Calculated properties

- YSc3InN5 [I4mm]: HSE06+D3(BJ) theoretical E_g^dir 1.190 eV
- As1 Fe1 Na1 [P4/nmm]: PBE (remark: doubtful) lattice constant a 3.926 Å, lattice parameter c 6.892 Å; vs observed: a = 3.947 Å (tetragonal 111-type)
- Bi1 Co1 Ti1(110) slab [F-43m], 8.4 Å thin film: r2SCAN mean nearest-neighbor separation 2.411 Å, slab thickness between the outermost nuclei 7.024 Å, min. internuclear distance 2.215 Å
- Fe3Ge, (111) film, about 8 Å thick, with Pt for the outermost Fe: PBE magnetic moment per atom 0.9 μB per atom
- Ca1 Li2 Nb2 O7 [Cmcm]: PBEsol formation energy -2.8 eV atom⁻¹
- Na2FBr [R-3m], neutral Na interstitial, 52-atom cell: PBEsol theoretical width of the largest electronic gap close to E_F 3.090 eV, theoretical gap between the highest occupied and lowest unoccupied levels 0.000 eV
- ordered Al0.5In0.5N [R3m], neutral V_N center (next to 1 Al and 3 In), 28-atom cell, μ_i = μ_i(pure element): PET-OMAD-S (machine-learned potential) defect formation energy 1.1 eV
- C1 N2 V2 Zr1 [P3m1]: PW91 (remark: doubtful: it includes the strain energy of another functional's geometry) formation energy -1.1 eV atom⁻¹
- B6 Sr1 [Pm-3m]: r2SCAN lattice constant a 4.191 Å; vs observed: a = 4.2 Å (CaB6 type (D21))
- ordered Sb2Se0.5S2.5 [P21/m], As_Se center, 1-in-4 replacement: PBEsol lattice constant a 10.84 Å, b 3.846 Å, lattice parameter c 11.51 Å, average distance from the impurity site to the 3 nearest atoms 2.697 Å, ΔV/V (per-atom volumes) -0.425 %
- ordered WSe1.5S0.5, two-dimensional crystal: LDA (remark: doubtful) E_vac − E_VBM 5.3 eV
- KTlTiF6 [P3m1]: PBEsol (remark: doubtful) effective mass of electrons 7.69 mₑ
- ordered Hf0.5Ti0.5O2(010) slab [P21/m], 7.3 Å thin film: PBE mean nearest-neighbor separation 1.880 Å, slab thickness between the outermost nuclei 6.401 Å, min. internuclear distance 1.794 Å
- As4 Au3 Pt1 Sr4 [P63/mmc]: PBE volume 25 Å3/atom
- Ag1 Al1 S1 Se1 [Cc]: PBE transverse acoustic velocity v_T in polycrystalline form 2.121 km/s, Debye temperature Θ_D from the average sound velocity 248.3 K
- NbCrN [P4/nmm]: WC density of electronic states g(E) within roughly 0.4 eV on either side of the Fermi level 0.372 states/eV per atom
- cubic PdSe2(001) slab, 12.5 Å thin film: PBE density of electronic states g(E) within roughly 0.2 eV on either side of the Fermi level 0.456 states/eV per atom
- cubic SrZrO3, N_O center, 16.7% N doping: WC total spin magnetic moment of the cell 1 μB, max. atomic spin moment m_s 0.549 μB
- tetragonal SrHfO3 [I4/mcm], (100) surface, 8.7 Å film: PBE E_vac − E_CBM 2.3 eV
- Mo1 O8 Sn1 V2 [Immm]: PET-OMat-S (machine-learned potential) bulk modulus 208 GPa
- ordered In0.5Ga0.5N [P3m1], Sn_Ga center, 1-in-9 replacement: PBE lattice constant a 3.423 Å, lattice parameter c 5.602 Å, average distance from the impurity site to the 4 nearest atoms 2.138 Å, ΔV/V (per-atom volumes) 2.202 %
- CdI2-type FeBr2 [P-3m1], sheet, 4 layers: rev-vdW-DF2 mean nearest-neighbor separation 2.602 Å, out-of-plane distance between the outermost atoms 21.73 Å, average layer spacing d_avg 6.238 Å
- LaYNb2O8 [C2], Mo substituting for Nb (site 1 of 2), 1 in 4: PBEsol lattice constant a 7.055 Å, b 11.17 Å, lattice parameter c 5.086 Å, average distance from the impurity site to the 4 nearest atoms 1.876 Å, ΔV/V (per-atom volumes) -0.301 %
- Bi1 O3 Ru1 [R3c], Pb_Bi center, 1-in-6 replacement: PBEsol density of electronic states g(E) within roughly 0.4 eV on either side of the Fermi level 0.630 states/eV per atom